crystal & symmetry & system & experimental value & theory & result \\
\hline
AlPO$_{4}$ & No. 216 & same cell size and shape as AlVO$_{4}$ & - & PET-OMAD-S (machine-learned potential) & lowest zone-centre optic mode frequency (negative when imaginary) 180.5 cm^-1 \\
MgLuCu$_{3}$Ag intermetallic & No. 160 & - & - & DFT-PBEsol & lowest zone-centre optic mode frequency (negative when imaginary) 84.37 cm^-1 \\
Y4Au3Zn & P4/mmm & - & - & PET-MAD-S 1.6 (machine-learned potential) & lowest zone-centre optic mode frequency (negative when imaginary) 39.36 cm^-1 \\
Cd2GeO4 & I-42m & - & - & DFT-r2SCAN & lowest zone-centre optic mode frequency (negative when imaginary) 88.52 cm^-1; mean clamped-ion dielectric constant 3.481; static refractive index n(0) averaged over directions 1.866; birefringence (n$_{e}$ − n$_{o}$) -0.038 \\
Ti2Pt2GeSi & R3m & - & - & DFT-PBEsol & lowest zone-centre optic mode frequency (negative when imaginary) 90.23 cm^-1 \\
GaAlAsSb & No. 26 & ε$_{biax}$ = +1% in the (100) plane, all other strains zero & - & DFT-HSE06 & lowest zone-centre optic mode frequency (negative when imaginary) 55.86 cm^-1 \\
fluorite-type SrCl2 & Fm-3m & +2.4% biaxial strain in the (111) plane & unstrained SrCl2 (Fm-3m): thermal conductivity = 2.2074 W/(m K) (ceramic, 299.01 K, 99% dense, hot pressed with 3 vol% TiO2, corrected for radiation and TiO2, radial heat flow), thermal conductivity = 2.3 W/(m K) (300 K) & DFT-PBEsol & lowest zone-centre optic mode frequency (negative when imaginary) 125.3 cm^-1; orientation-averaged phonon thermal conductivity at 300 K 2.002 W/mK; κ$_{L}$ (⊥ c, 300 K) 1.878 W/mK; κ$_{ph}$ ∥ c at 300 K 2.251 W/mK; average κ$_{L}$ at 300 K (isotopically pure) 2.011 W/mK \\
rock salt BaTe & - & (001) biaxial strain, ε = +0.75% & - & DFT-r2SCAN & lowest zone-centre optic mode frequency (negative when imaginary) 88.61 cm^-1; orientation-averaged phonon thermal conductivity at 300 K 7.623 W/mK; κ$_{L}$ (⊥ c, 300 K) 7.334 W/mK; κ$_{ph}$ ∥ c at 300 K 8.201 W/mK; average κ$_{L}$ at 300 K (isotopically pure) 7.879 W/mK \\
In$_{3}$Al$_{2}$P$_{4}$Sb & No. 160 & - & - & PET-OMAD-S (machine-learned potential) & lowest zone-centre optic mode frequency (negative when imaginary) 31.47 cm^-1 \\
Ta$_{5}$W intermetallic & No. 12 & - & - & DFT-r2SCAN & lowest zone-centre optic mode frequency (negative when imaginary) 104.6 cm^-1 \\
TaPt$_{2}$Ag intermetallic & No. 139 & same cell size and shape as HfPt$_{2}$Ag & - & DFT-r2SCAN & lowest zone-centre optic mode frequency (negative when imaginary) 94.87 cm^-1; ρ$_{ph}$(300 K) in the ab plane 45.96 uOhm cm; phonon-limited resistivity along the c axis at 300 K 46.96 uOhm cm; e-ph coupling constant 0.244; 300 K electron mean free path 11.12 nm \\
AlGa$_{3}$NAs$_{3}$ & No. 6 & - & - & MACE-MPA-0 (machine-learned potential) & lowest zone-centre optic mode frequency (negative when imaginary) 66.26 cm^-1 \\
IBr & No. 14 & at a pressure of 4 GPa & - & r2SCAN+D3(BJ) & lowest zone-centre optic mode frequency (negative when imaginary) 26.88 cm^-1 \\
WC-type TaC & P-6m2 & +3.38% shear strain between [11-20] and [1-100] & - & DFT-PBEsol & lowest zone-centre optic mode frequency (negative when imaginary) 500.6 cm^-1 \\
sodium lanthanum selenide (NaLaSe$_{2}$) & No. 166 & - & - & DFT-PBEsol & lowest zone-centre optic mode frequency (negative when imaginary) 108.4 cm^-1; mean clamped-ion dielectric constant 6.079; static refractive index n(0) averaged over directions 2.466; birefringence (n$_{e}$ − n$_{o}$) -0.311 \\
Ti$_{6}$Si$_{2}$As & No. 189 & - & - & DFT-PBEsol & lowest zone-centre optic mode frequency (negative when imaginary) 135.3 cm^-1; ρ$_{ph}$(300 K) in the ab plane 60.48 uOhm cm; phonon-limited resistivity along the c axis at 300 K 14.96 uOhm cm; e-ph coupling constant 0.137; 300 K electron mean free path 10.05 nm \\
tin tungsten molybdenum selenide (SnWMoSe$_{6}$) & No. 8 & same cell size and shape as SnWMoS$_{6}$ & - & r2SCAN+rVV10 & lowest zone-centre optic mode frequency (negative when imaginary) 48.02 cm^-1 \\
MnAl intermetallic & No. 221 & (110) biaxial strain, ε = +1.6% & - & DFT-HSE06 & lowest zone-centre optic mode frequency (negative when imaginary) 259.7 cm^-1 \\
Sr3Zn4 & Immm & - & - & DFT-HSE06 & lowest zone-centre optic mode frequency (negative when imaginary) 55.98 cm^-1 \\
InCl2Br & C2/m & - & - & r2SCAN+D3(BJ) & lowest zone-centre optic mode frequency (negative when imaginary) 56.59 cm^-1 \\
Mn6InGaC2 & Fm-3m & -2% uniaxial strain along [001] & - & DFT-r2SCAN & lowest zone-centre optic mode frequency (negative when imaginary) 106.8 cm^-1 \\
TiMoPt$_{6}$ intermetallic & No. 123 & - & - & PET-OMat-S (machine-learned potential) & lowest zone-centre optic mode frequency (negative when imaginary) 76.59 cm^-1 \\
Ti$_{2}$N$_{2}$O & No. 12 & - & - & DFT-HSE06 & lowest zone-centre optic mode frequency (negative when imaginary) 126.8 cm^-1 \\
TaWMo4 & Cmmm & - & - & DFT-HSE06 & lowest zone-centre optic mode frequency (negative when imaginary) 147.2 cm^-1 \\